Within r2SCAN meta-GGA, Pb₂Ti₃O₈ (C2/m) (biaxial ε∥ = +1.5%, (010) plane) is found to have a cell parameter a of 12.60 Å, a cell length b of 5.959 Å, a unit-cell parameter c of 5.222 Å, a D_calc of 6.175 g/cm3, an avg. NN distance rNN of 2.001 Å and a distance from lead to the closest atom in its first coordination shell of 2.279 Å.
Within r2SCAN meta-GGA, La₄Ag₃Zn (P4/mmm) (pressure: 8 GPa) is found to have a cell parameter a of 3.666 Å, a unit-cell parameter c of 14.49 Å, a D_calc of 8.056 g/cm3 and an avg. NN distance rNN of 3.149 Å.
Experimentally, Ca3GeO (Pm-3m) has a = 4.728 Å (diffraction). cubic antiperovskite Ca₃GeO (Pm3̄m) was studied in r2SCAN meta-GGA, where its cell parameter a equals 4.704 Å, its D_calc equals 3.331 g/cm3, its avg. NN distance rNN equals 2.547 Å and its average distance between Ca and its 2 nearest neighbours equals 2.352 Å.
Within r2SCAN meta-GGA, SrRhGe3 (I4mm) is found to have a cell parameter a of 4.459 Å, a unit-cell parameter c of 10.12 Å, a D_calc of 6.737 g/cm3, an avg. NN distance rNN of 2.613 Å, a distance from germanium to the closest atom in its first coordination shell of 2.425 Å and a distance from germanium to the furthest atom in its first coordination sphere of 2.736 Å.
Measurements on CdTe (P63mc) find a = 4.57, c = 7.47 Å and a density of 5.9 g/cm³ (wurtzite, 300 K). wurtzite CdTe was studied in HSE06 hybrid DFT, where its cell parameter a equals 4.637 Å, its unit-cell parameter c equals 7.598 Å, its D_calc equals 5.635 g/cm3 and its avg. NN distance rNN equals 2.841 Å.
Within HSE06 hybrid DFT, K₂TiWN₄ (I4̄) is found to have a cell parameter a of 5.749 Å, a unit-cell parameter c of 8.436 Å, a D_calc of 4.358 g/cm3, an avg. NN distance rNN of 2.121 Å and an average distance between K and its 4 nearest neighbours of 2.906 Å.
Experimentally, GaSe (hexagonal, layered) at ambient pressure has a density of 5.03 g/cm³. gamma′-GaSe (pressure: 1 GPa) was studied in HSE06+D3, where its cell parameter a equals 3.748 Å, its unit-cell parameter c equals 23.82 Å, its D_calc equals 5.111 g/cm3, its avg. NN distance rNN equals 2.441 Å, its distance from gallium to the closest atom in its first coordination shell equals 2.432 Å and its distance from gallium to the furthest atom in its first coordination sphere equals 2.451 Å.
Within DFT (PBEsol), Sc₂Se₃ (P2₁/m) (remark: doubtful) is found to have a cell parameter a of 6.631 Å.